First-principles data

* sodium barium orthovanadate (No. 14): r2SCAN+U volume per atom 16.3 Å³ per atom
* Rb2KInF6 (No. 15): r2SCAN volume per atom 21.0 Å³ per atom; vs measured: Rb2KInF6 (Fm-3m): volume 18.78 Å³/atom (298 K, diffraction)
* SrAuTeF (No. 129): r2SCAN volume per atom 22.4 Å³ per atom
* Pa2Pt2Sn (No. 65): r2SCAN volume per atom 21.9 Å³ per atom
* Eu4Cu2S5 (No. 164): PBE volume per atom 21.8 Å³ per atom
* Cs2V2HBr5 (Amm2): r2SCAN+U volume per atom 30.9 Å³ per atom
* RbBa2(N3)5 (No. 13): r2SCAN volume per atom 16.0 Å³ per atom
* Ta3N2S2 (No. 194): r2SCAN+rVV10 volume per atom 13.9 Å³ per atom
* Ca2MgN2 (No. 139): r2SCAN volume per atom 16.9 Å³ per atom
* GdZn2 (No. 74): PBE volume per atom 20.6 Å³ per atom
* K2PtO2 (No. 71): r2SCAN+rVV10 volume per atom 16.1 Å³ per atom
* Eu3Ga8 (No. 71): PBE volume per atom 22.3 Å³ per atom; vs measured: volume 22.65 Å³/atom (diffraction)